Hf4Cr2IrRh in P4/mmm, no. 123 / OFR2 / total magnetic moment per atom 0.23 μB/atom
Sc4Sb2SiP in P-3m1, no. 164 / MACE-MPA-0 (machine-learned potential) / elastic constant C44 60.73 GPa / isotropic Poisson ratio (VRH) 0.322 / vL (polycrystal) 4.951 km/s / polycrystalline shear wave velocity 2.539 km/s / θD from elastic constants 301.2 K
Cs2SiH6 in Fm-3m, no. 225, -1% strain applied along the [001] axis / r2SCAN / strain energy 0.152 meV atom⁻¹ / tension-positive uniaxial stress -0.214 GPa
Y2Pt4PbGa in P-3m1, no. 164 / SCAN / electronic DOS in a window of about ±0.2 eV centered on the Fermi energy 0.536 states/eV per atom
Hf3SSe3Te2 in Cm, no. 8 / mBEEF / computed energy band gap 0.00 eV
TaNbO5 in Pm, no. 6, at 5 gigapascals / r2SCAN / longest Nb–X distance (X = first-shell neighbor) 2.232 Å / relative volume change -2.220 %
GeSi7 in R-3m, no. 166, under biaxial strain of +2.4% in the (0001) plane, other dimensions fixed / PBEsol / electronic DOS in a window of about ±0.2 eV centered on the Fermi energy 0.463 states/eV per atom / strain energy 13.02 meV atom⁻¹ / mean in-plane stress (negative in compression) 3.790 GPa
Sr3Ta2O8 in R-3m, no. 166, -1% strain applied along the [1-100] axis / r2SCAN / c-axis length 20.18 Å / crystal density 6.105 g/cc / average nearest-neighbor distance 1.993 Å / minimum first-shell coordination distance d_min of O 1.839 Å / longest O–X distance (X = first-shell neighbor) 1.859 Å / average transverse strain 0.294 %
C7H8O2Te in P-1, no. 2 / HSE06+D3 / average volume per atom 11.0 Å³ per atom
Sn4S5Te3 in P3m1, no. 156, -2% strain applied along the [1-100] axis / r2SCAN+D3(BJ) / computed energy band gap 0.00 eV
InGa2BSb4 in P-4m2, no. 115 / MS-PBEl / computed energy band gap 0.00 eV
Y2Co5P2 in P4/mmm, no. 123, biaxially strained by -3% in the (001) plane / SevenNet-0 (machine-learned potential) / strain energy 6.733 meV atom⁻¹ / mean in-plane stress (negative in compression) -3.174 GPa
MnTeS2 in R-3m, no. 166, biaxially strained by +1% in the (0001) plane / HSE06 / electronic DOS in a window of about ±0.2 eV centered on the Fermi energy 0.419 states/eV per atom / spin polarisation in the vicinity of the Fermi level 48.74 % / maximum local spin moment 3.838 μB
LuPt2Ni in P4/mmm, no. 123 / PBEsol / total magnetic moment per atom 0.10 μB/atom
Co2PtNiN in P4/mmm, no. 123, at 10 gigapascals / PBEsol / polycrystalline shear wave velocity 3.093 km/s / θD from elastic constants 476.0 K
CBr3F3Ge in C2/m, at 2 GPa / r2SCAN+D3(BJ) / me* 1.47 m0
cadmium diarsenide (CdAs2) in I4_122, no. 98, biaxially strained by +2% in the (110) plane / HSE06 / lattice parameter along the a axis 8.097 Å / c-axis length 4.795 Å / crystal density 5.544 g/cc / average nearest-neighbor distance 2.542 Å / minimum first-shell coordination distance d_min of Cd 2.744 Å / longest Cd–X distance (X = first-shell neighbor) 2.771 Å; vs lab value: unstrained CdAs2 (I4122): a = 7.954, c = 4.678 Å; unstrained CdAs2 (tetragonal, I4122): density = 5.88 g/cm³
RuAu4Cu3 in Pmmm / PBEsol+DMFT / maximum long-time d-shell magnetic moment in the paramagnetic phase 0.393 μB / maximum short-time (τ = 0) d-shell moment 1.583 μB / mass enhancement m*/m 1.259
SrEuAg2Cu2Ge4 in C222, no. 21 / HSE06 / total magnetic moment per atom 0.69 μB/atom
Pb3MgSnSe5 in R-3m, no. 166, R-3m-type order, 0% pairs of dissimilar atoms / r2SCAN / crystal density 7.074 g/cc / average nearest-neighbor distance 2.989 Å / lattice parameter along the a axis 4.234 Å / c-axis length 105.2 Å
BeCdZnSe3 in Imm2, -3.6% uniaxial strain along [010] / HSE06 / computed lowest direct band-gap energy E_dir 2.250 eV / strain energy 8.014 meV atom⁻¹ / tension-positive uniaxial stress -3.083 GPa
SrMnTeO6 in P312 / PBEsol (remark: without LO-TO splitting) / highest-frequency Γ mode without LO–TO splitting 672 cm-1
lanthanum tantalate (LaTaO4) in Pbca, no. 61 / HSE06 / computed energy band gap 3.98 eV
CsCl-type RuGa / TM / electronic DOS in a window of about ±0.2 eV centered on the Fermi energy 0.874 states/eV per atom / mean carrier speed at the Fermi energy 4.895 10⁵ m/s